Task: estimate the HSE06 result for rhombohedral Cu1 Gd1 O2 (R3̄m).
Answer: calculated electronic band gap 3.9 eV

Q: What does HSE06 give for cubic F7 Li4 Sc1 (F4̄3m)?
A: The calculated electronic band gap is 9.6 eV.

Task: estimate the HSE06 result for tetragonal Ba3 In2 O6 (I4/mmm).
Answer: calculated electronic band gap 2.1 eV
In experiments on it, the band gap is 2.8 eV (tetragonal, powder).

Q: What does G0W0 with spin-orbit coupling give for Ag2ZnSnSe2S2 (C2)?
A: The calculated electronic band gap is 1.4 eV.